Relaxed structures from a DFT study of interstitial Cr in ZnSe (F-43m)

They can include metastable forms and reference structures, such as a clean host or a free molecule. Learned potentials proposed many of the starting structures, and made any amorphous part.

A periodic cell (CrSe27Zn27, charge +1, net moment 5 μB), relaxed in DD-RSH-CAM:
55
Lattice="-8.4998 0 8.4998 0 8.4998 8.4998 -8.4998 8.4998 0" pbc="T T T"
Zn -2.879 2.853 0.077
Zn -5.78 5.754 0.053
Zn -8.48 8.451 0.055
Zn -0.054 2.851 2.833
Zn -8.482 5.745 2.757
Zn -2.876 5.675 2.834
Zn -5.779 8.448 2.751
Se -4.291 4.262 4.238
Se -9.96 9.93 4.239
Se -7.127 7.093 4.255
Zn -8.459 2.851 5.657
Zn -2.876 2.852 5.651
Zn -5.7 5.672 5.653
Zn -0.056 5.673 5.655
Zn -11.377 5.774 5.658
Zn -2.88 8.436 5.657
Zn -8.553 8.527 5.654
Zn -5.796 11.352 5.659
Se -7.118 4.274 7.084
Se -9.947 7.104 7.085
Se -4.303 7.086 7.08
Se -12.788 9.932 7.067
Se -7.133 9.919 7.083
Se -9.963 12.76 7.068
Zn -5.697 2.85 8.476
Zn -8.538 5.689 8.495
Zn -2.877 5.672 8.476
Zn -11.377 8.529 8.477
Zn -5.713 8.513 8.492
Zn -8.555 11.352 8.477
Se -9.949 4.274 9.914
Se -12.772 7.093 9.905
Se -7.125 7.098 9.907
Se -15.628 9.95 9.904
Se -9.95 9.92 9.898
Se -4.304 9.921 9.914
Se -7.125 12.743 9.904
Se -12.803 12.773 9.897
Se -9.98 15.594 9.905
Zn -11.377 11.349 11.236
Zn -5.714 5.688 11.318
Zn -8.542 8.513 11.319
Zn -2.876 8.528 11.331
Zn -5.702 11.35 11.333
Se -9.952 7.091 12.733
Se -12.849 9.878 12.682
Se -7.121 9.918 12.73
Se -15.634 12.772 12.728
Se -9.915 12.813 12.692
Se -12.802 15.605 12.726
Cr -11.384 11.348 14.147
Zn -5.699 8.529 14.154
Se -15.629 15.598 15.549
Se -9.907 9.881 15.625
Se -12.84 12.816 15.622
